According to PET-MAD-S 1.6 (machine-learned potential), HfCu2Ba2S5 (space group #12) has a lowest q = 0 optical phonon frequency ν_opt (minus sign if imaginary) of 47.72 1/cm.

According to r2SCAN+D3(BJ), C6H2F4O2 (space group P21/c) (+3% biaxial strain in the (010) plane) (remark: doubtful) has a cell parameter a of 6.740 Å, a b-axis length of 4.540 Å, a unit-cell parameter c of 10.27 Å, a minimum distance from F to its nearest neighbors of 1.338 Å and a longest F–neighbour distance in the first coordination sphere of 1.341 Å.

According to r2SCAN+SOC, PtNiO4 (space group #164) (-3% strain applied along the [0001] axis) has a hole conductivity effective mass (directional harmonic mean) of 2.508 mₑ.

According to DFT (PBEsol), MgAgSr2 (space group #11) has a near-Fermi-level density of states (DOS, window half-width ≈ 0.2 eV) of 0.746 states/eV per atom.

According to HSE06+D3, alpha-carbon monoxide (space group #198) (-3.6% strain applied along the [001] axis) has an onset of the high-absorption region (α ≥ 10/μm) of 7.995 eV, an optical reflectance for 589 nm light of 2.139 %, a refractive index at 589 nm of 1.343, a 589 nm extinction coefficient of 0.000, a refractive index at 193 nm of 1.458 and a 193 nm extinction coefficient of 0.000. As measured, CO (P213) has a refractive index of 1.3 (film, at 632.8 nm, 20 K, laser interferometry).

According to GFN1-xTB (tight binding), NbZrS4 (space group #10) (remark: doubtful: it relaxed to a cell whose proportions differ from the given one's by over 8%) has a V/N of 19 Å³/atom.

According to HSE06 hybrid DFT, Fe3B (triiron boride) (space group #121) (-1.2% isotropic strain within the (100) plane) (remark: doubtful) has a V/N of 10 Å³/atom.

According to HSE06+D3(BJ), C4Br4S3 (space group #2) has a calculated lowest direct bandgap of 2.596 eV.

According to HSE06 hybrid DFT, Ba3Ga2O6 (space group I4/mmm) (at 5 GPa) has a calculated lowest direct bandgap of 3.094 eV.

According to r2SCAN meta-GGA, Cu3Pt4W (space group #139) has a cell parameter a of 3.911 Å, a unit-cell parameter c of 14.66 Å, a ρ_calc of 17.11 g cm⁻³ and an avg. NN distance rNN of 2.663 Å.

According to r2SCAN+D3(BJ), Al2Se5 (space group #12) has a cell parameter a of 12.76 Å, a b-axis length of 3.774 Å, a unit-cell parameter c of 9.012 Å, a ρ_calc of 4.274 g cm⁻³, an avg. NN distance rNN of 2.411 Å and a β angle of the conventional unit cell of 126.5 degrees.

According to rVV10, Ge2H4O2SSe (space group #7) (under 2 GPa) has a V/N of 14 Å³/atom.

According to DFT (PBEsol), CuAgCs2Te2 (space group #187) has an elastic stiffness constant C13 of 11.55 GPa, an elastic stiffness constant C33 of 37.44 GPa, an elastic stiffness constant C44 of 12.90 GPa, a polycrystalline Poisson's ratio ν (Hill average) of 0.266, a polycrystalline longitudinal sound velocity of 3.014 km s⁻¹ and a transverse wave speed cT in a polycrystalline solid of 1.701 km s⁻¹.

According to HSE06 hybrid DFT, SnF2 (tin difluoride) (space group #129) has a ρ_calc of 5.748 g cm⁻³, an avg. NN distance rNN of 2.515 Å, a cell parameter a of 3.703 Å, a unit-cell parameter c of 6.602 Å and a mean bond length between the Sn site and its 9 nearest neighbours of 2.590 Å. In the lab, SnF2 (C2/c) shows a density of 4.85 g/cm³ (293 K).

At the HSE06 hybrid DFT level, Cu2Pt3Ba (space group #191) (+1.2% strain applied along the [0001] axis) shows a near-Fermi-level density of states (DOS, window half-width ≈ 0.2 eV) of 0.214 states/eV per atom, an energy relative to the unstrained structure of 1.432 meV/atom and a longitudinal stress in uniaxial tension (+) or compression (−) of 2.128 GPa.

According to HSE06 hybrid DFT, CoFeRu4Sc6 (space group #123) (+1% strain applied along the [100] axis) (remark: doubtful: the cell isn't fully relaxed) has a calculated band gap Eg of 0.0 eV.